DFT results

When Y2Si3O3N4 (P-421m) is calculated with DFT (r2SCAN), the net magnetization is 0.00 Bohr magnetons per atom.
When MgHgO2 (R-3m) is calculated with r2SCAN+rVV10, the ρ is 8.12 g/cm^3, the energy relative to competing phases is 1 meV/atom and the cohesive energy is 3.80 eV/atom.
When Ba2Ru (P-3m1) is calculated with DFT-PBE, the net magnetization is 0.00 Bohr magnetons per atom.
When the diamond NV⁻ center under an applied strain of (+0.2, +2, 0)% is calculated with r2SCAN energies of spin-polarised determinants, the singlet–triplet splitting E(singlet) − E(triplet) is 0.27 eV.
When CsSrCl3 (Pnma) is calculated with r2SCAN+rVV10, the self-trapping energy EST of a hole is 1.17 eV and the separation between the STH level and the top of the valence band is 3.14 eV.
As measured, PON (alloy, I-42d) has a formation enthalpy of -371.7 kJ/mol (298 K, high-temperature solution calorimetry in sodium molybdate melt). When PON (Cc) is calculated with DFT (r2SCAN), the formation energy from the elements is -1.28 eV/atom.
We ran HSE (32% exact exchange) with Kumagai-Oba charge correction on Sn-doped Al26Ga20B2N48 under −1% strain and found that its (+/−) level depth is 0.221 eV and its effective Hubbard U of the defect is 0.190 eV.
When Rh3Si2Te4 (P2_1/c) is calculated with r2SCAN+rVV10, the formation energy from the elements is -0.52 eV/atom.
When clinopyroxene CaZnGe2O6 (C2/c) (pH: 7) is calculated with a Pourbaix diagram (r2SCAN, with tabulated energies of ions and oxides), the aqueous decomposition free energy ΔG_pbx at 1.23 V and pH 7 is 0.09 eV/atom, the mole fraction of constituent elements other than O and H leached or evolved as gas at 1.23 V, pH 7 is 100 % and the volume ratio of oxygen-containing solid products to the parent phase at pH 7 and 1.23 V is 0.0.
We ran r2SCAN+rVV10 on YO(OH) (Pnma) and found that its formation energy from the elements is -2.88 eV/atom.
We ran DFT (r2SCAN) on a neutral vacant Zn site (Va_{Zn}) in sphalerite (ZnS) and found that its M_tot(with vacancy) − M_tot(pristine) is 1.56 Bohr magnetons.
We ran DFT (r2SCAN) on BaNi2Zn (R-3m) and found that its net magnetization is 0.00 Bohr magnetons per atom.
We ran DFT-PBE on the (1 0 0) surface of BaAu2Ge2 (I4/mmm) and found that its WF is 3.83 eV.
We ran DFT (r2SCAN) on Si: the Si(001) surface with 3 N and 2 H added, structure 59ba16 and found that its energy difference ΔE with respect to the starting configuration is -0.80 eV.
When GaOCl (Pca2_1) is calculated with r2SCAN+rVV10, the computed smallest direct band-gap energy Eg,dir is 3.39 eV.
When Ag3AsS4 (Pmn2_1) is calculated with DFT (r2SCAN), the ΔE for the lowest-energy site swap of two unlike atoms is 2.63 eV.